1. ordered Mo0.5W0.5Co2Ni (space group Cmmm, #65), +1.2% (010) biaxial strain: PBEsol volume 11 Å³/atom
2. C6H18N8O6S2 (space group P-1, #2): MACE-MPA-0+D3(BJ) (machine-learned potential) volume 10 Å³/atom [measured: volume = 9.19 Å³/atom (100 K, diffraction)]